| Formula | Space group | System | Method | Remark | Calculated E_gap [eV] | observed |
|---|---|---|---|---|---|---|
| rocksalt lanthanum antimonide | Fm-3m, cubic | - | vdW-DF-cx | - | 0.00 | band gap = 0 eV (NaCl type, a metal, no gap) |
| Br1 In1 Sb2 Se4 | C2/m, monoclinic | - | HSE06, corrected for spin-orbit coupling | - | 1.63 | band gap = 1.35 eV (UV-vis diffuse reflectance) |
| orthorhombic terbium manganite | - | - | B3LYP | 4f levels left out | 3.17 | smallest direct gap = 1.7 eV (single crystal, 295 K, ellipsometry) |
| sapphire (alumina) | - | on the r2SCAN structure | CAM-B3LYP | - | 11.58 | optical gap = 8.8 eV (corundum (alpha), 300 K, optical spectroscopy) |
| Cd4 I3 P2 | Pbca, orthorhombic | on the r2SCAN+rVV10 structure | HSE06 with spin-orbit coupling | - | 2.33 | - |
| H2 Mg7 O16 Si4 | C2, monoclinic | - | HSEsol | - | 6.48 | - |
| BiCu3O2(SeO3)2Cl francisite | - | - | HSEsol | - | 3.14 | - |
| Ce1 K2 O8 P2 | I4_1/amd, tetragonal | on the r2SCAN structure | r²SCANh | - | 2.70 | Ce1 K2 O8 P2 (P21/c): band gap = 2.46 eV (optical absorption) |
| B11 Li6 O22 Rb5 | C2, monoclinic | on the r2SCAN structure | G0W0@HSE06 | - | 8.17 | - |
| dolomite calcium magnesium carbonate | - | - | PBE0 | - | 8.01 | - |
| Pb4(BO3)2(SO4) | P21/c | - | revPBE | - | 3.11 | band gap = 4.03 eV (monoclinic) |
| chalcopyrite copper aluminum ditelluride | - | on the r2SCAN+rVV10 structure | DD-r²SCANH with spin-orbit coupling | - | 2.20 | band gap = 2.06 eV (chalcopyrite, 300 K) |